Calculated properties

crystal & symmetry & measured & method & remark & net spin moment [μB/atom] \\
\hline
GeHg2Se4 & I-4 & - & r2SCAN+rVV10 & - & 0.0 \\
Ge2Pd8Sb & C2/m & - & DFT (r2SCAN) & - & 0.0 \\
AgDySb2 & P4/nmm & saturation moment per atom = 2.525 μB (in a saturating field, in the basal plane, 2 K, magnetisation) & r2SCAN+rVV10 & 4f moments left out & 0.0 \\
Ba3Bi4 & Cmcm & - & r2SCAN+rVV10 & - & 0.0 \\
GaLaO6Te & P-31c & - & DFT (r2SCAN) & - & 0.0 \\
SmCu3Fe4O12 & Im-3 & - & DFT (r2SCAN) & 4f moments left out & 0.7 \\
WC-type hafnium monosulfide & - & - & r2SCAN+rVV10 & - & 0.0 \\
Ni15O32RhSi8 & P-1 & - & hybrid DFT (HSE06) & the magnetic order is undecided & 0.0 \\